compound  symmetry  case  measured  functional  remark  result
Ga<sub>2</sub>GeSe<sub>2</sub>Te<sub>2</sub>  I-4m2  -  -  SCAN  -  density of states within about 0.2 eV of the Fermi level 0.371 states/eV per atom
N<sub>4</sub>NbTaV<sub>2</sub>  Pmm2  under biaxial strain of +3% in the (001) plane  -  PBE+SOC  -  density of states within about 0.2 eV of the Fermi level 0.103 states/eV per atom
CoIr2Si6  P-3m1  +2% uniaxial strain along [1-100]  -  optB86b-vdW  -  density of states within about 0.2 eV of the Fermi level 0.335 states/eV per atom; energy relative to the unstrained cell 2.097 meV/atom; uniaxial stress, positive in tension 2.169 GPa
B<sub>2</sub>CoNi<sub>3</sub>  Fmm2  -  -  optB86b-vdW  -  density of states within about 0.2 eV of the Fermi level 0.745 states/eV per atom; spin polarisation near the Fermi level -15.29 %; largest spin moment on one atom 0.596 μB
InLiO  P4/mmm  under biaxial strain of +0.5% in the (001) plane  -  LDA  -  density of states within about 0.2 eV of the Fermi level 0.151 states/eV per atom; energy relative to the unstrained cell 0.361 meV/atom; mean in-plane stress, positive in tension 0.878 GPa
Al<sub>2</sub>RhRu  P4/mmm  in the RhCoAl<sub>2</sub> lattice  -  LAK  -  density of states within about 0.2 eV of the Fermi level 0.286 states/eV per atom; mean Fermi velocity 7.820 10⁵ m/s
Ag<sub>6</sub>AuPd  P4/mmm  -  -  r2SCAN  -  density of states within about 0.2 eV of the Fermi level 0.220 states/eV per atom
germanium carbide (GeC)  P-6m2  -  -  r2SCAN+rVV10  doubtful  density of states within about 0.2 eV of the Fermi level 0.364 states/eV per atom
rock-salt hafnium mononitride  Fm-3m  -  shear modulus = 141 GPa (isotropic average), Young's modulus = 464 GPa (NaCl type), C11 = 679 GPa (rock salt), C12 = 119 GPa (295 K, neutron scattering)  optB88-vdW  -  density of states within about 0.2 eV of the Fermi level 0.310 states/eV per atom; mean Fermi velocity 10.77 10⁵ m/s; shear modulus (Hill average) 154.1 GPa; Young's modulus (Hill average) 388.8 GPa; elastic constant C11 594.9 GPa; elastic constant C12 110.4 GPa
CuInKS<sub>3</sub>  Imm2  -  -  revPBE+D3(BJ)  -  density of states within about 0.2 eV of the Fermi level 0.374 states/eV per atom
A15 Mo<sub>3</sub>Os  -  -  -  PBE  -  density of states within about 0.2 eV of the Fermi level 1.063 states/eV per atom
VAg3  Pm-3m  -0.5% uniaxial strain along [111]  -  PBEsol  -  density of states within about 0.2 eV of the Fermi level 0.710 states/eV per atom; mean Fermi velocity 3.339 10⁵ m/s; spin polarisation near the Fermi level 39.37 %; largest spin moment on one atom 2.982 μB
S<sub>4</sub>SnTa  -  free-standing 2D crystal  -  r2SCAN  -  density of states within about 0.2 eV of the Fermi level 0.418 states/eV per atom
Al<sub>5</sub>CuNi<sub>3</sub>Ru  P4mm  -  -  revTPSS  -  density of states within about 0.2 eV of the Fermi level 0.322 states/eV per atom
manganese distannide (MnSn<sub>2</sub>)  I4/mcm  -  ordered moment = 2.33 μB (for Mn)  LAK  -  density of states within about 0.2 eV of the Fermi level 0.461 states/eV per atom; spin polarisation near the Fermi level -21.16 %; largest spin moment on one atom 3.053 μB
PtNi3AuZn3  P-4m2  -1.6% biaxial strain in the (100) plane  -  LDA  doubtful: the average over energy may be far from the value at the Fermi level itself, and can even change the other way  density of states within about 0.2 eV of the Fermi level 0.663 states/eV per atom